First-principles data

B2 YMg
functional: DFT-LDA
N(E) within ~0.2 eV of E_F: 1.220 states/eV per atom
mean Fermi speed: 2.949 10⁵ m/s
polycrystalline shear modulus in the Voigt-Reuss-Hill approximation: 24.90 GPa
Hill-averaged Young's modulus: 63.43 GPa
elastic stiffness constant C11: 60.15 GPa
elastic stiffness constant C12: 40.03 GPa
experiment: shear modulus 26.8 GPa (Voigt average from measured stiffnesses), C11 53.3 GPa, C12 36.4 GPa

Ti2AlCuO6 (No. 146), +1.2% (0001) biaxial strain
functional: r²SCAN
out-of-plane strain normal to (0001): -0.904 %

Ga2AlP3 (Cc), +2.25% uniaxial strain along [001]
functional: SevenNet-0 (machine-learned potential)
strain energy E_s: 2.761 meV per atom
σ (uniaxial, tension positive): 1.943 GPa

MoWLa2N6 (No. 25)
functional: GGA-PBE
longest Mo bond length in the first coordination shell: 1.772 angstrom

Pb2VReO6 (C2/m)
functional: PBE+U
largest single-site spin moment (m_max): 2.390 μ_B

AgZr (No. 123)
functional: r²SCAN
longitudinal sound velocity v_l (polycrystalline): 4.110 km s⁻¹
polycrystalline transverse sound velocity: 1.771 km s⁻¹
Debye temperature from elastic constants: 220.9 K

Zn2HgCdS4 (No. 156), in the unit cell of MgHgZn2S4
functional: GGA-PBE
remark: doubtful
average ε_∞: 7.111
zero-frequency electronic refractive index (directional average): 2.667

SnCdAu2Li4 (No. 160)
functional: GGA-PBEsol
crystal density: 8.197 g cm⁻³
nearest-neighbor distance averaged over all atoms: 2.752 angstrom
cell length a: 4.535 angstrom
c-axis length: 22.27 angstrom
mean distance d_avg of the 14 nearest atoms from the Cd site: 2.965 angstrom

Sr3LiSbO6 (No. 167)
functional: GGA-PBE
compression modulus: 87 GPa

Ta2RuFePb4O12 (No. 139)
functional: PBE+U
net spin moment: 0.30 μB/atom

In2SbBr (No. 8)
functional: PBE+D3(BJ)
remark: without LO-TO splitting
highest-frequency Γ mode without LO–TO splitting: 173 cm-1

TaN (No. 194)
functional: r²SCAN
crystal density: 14.99 g cm⁻³
nearest-neighbor distance averaged over all atoms: 2.235 angstrom
cell length a: 2.907 angstrom
c-axis length: 5.901 angstrom
mean distance d_avg of the 6 nearest atoms from the Ta site: 2.235 angstrom
experiment: a = 3.048, c = 4.918 Å (diffraction); TaN (hexagonal, P-62m): density 14.1 g/cm³ (directly measured, not X-ray density)

WCo2 (Fd-3m)
functional: SevenNet-0 (machine-learned potential)
mean atomic volume: 12.2 Å³ per atom

Ni4NbTi (No. 216)
functional: MACE-MPA-0 (machine-learned potential)
compression modulus: 191 GPa

Ge2SSe, sheet, +2% biaxial strain in its plane
functional: r2SCAN+rVV10
calculated bandgap: 1.40 eV

kyanite (Al2SiO5)
functional: PBEsol+D3
hole effective mass (harmonic mean over directions): 2.411 m0

VTiN2 (No. 25), -1% (010) biaxial strain
functional: LAK
mean atomic volume: 9.3 Å³ per atom

Hf2NbN3 (P-3m1), +1.5% uniaxial strain along [0001]
functional: GGA-PBEsol
cell length a: 3.140 angstrom
c-axis length: 7.807 angstrom
crystal density: 12.26 g cm⁻³
nearest-neighbor distance averaged over all atoms: 2.217 angstrom
shortest Nb–X distance (X in the first shell): 2.236 angstrom
longest Nb bond length in the first coordination shell: 2.236 angstrom

CuAgS (No. 129)
functional: PET-MAD-S 1.6 (machine-learned potential)
mean atomic volume: 16.1 Å³ per atom
experiment: CuAgS (Pmc21): volume 17.58 Å³/atom (13 K, diffraction)

Sn2GeSi2 (No. 160), +2% biaxial (0001) strain at constant perpendicular cell length
functional: LAK
N(E) within ~0.2 eV of E_F: 0.020 states/eV per atom

MoSeTe (No. 186), under 4 GPa
functional: DFT-LDA
average electron effective mass: 0.46 m0

TiTaO4 (No. 65)
functional: DFT-LDA
N(E) within ~0.2 eV of E_F: 0.587 states/eV per atom
largest single-site spin moment (m_max): 0.000 μ_B

WMoAl10 (P312), -0.75% uniaxial strain along [1-100]
functional: PET-OMat-S (machine-learned potential)
strain energy E_s: 0.542 meV per atom
σ (uniaxial, tension positive): -1.593 GPa

Hf2BiKO6 (No. 225)
functional: GGA-PBEsol
mean atomic volume: 13.6 Å³ per atom